Calculated properties

## rhombohedral lithium metaantimonate (LiSbO3) [R-3, no. 148]
DFT (PBE) results
atomic volume: 11.9 Å^3/atom
experiment: LiSbO3 (Pnna): volume 10.78 Å³/atom (diffraction)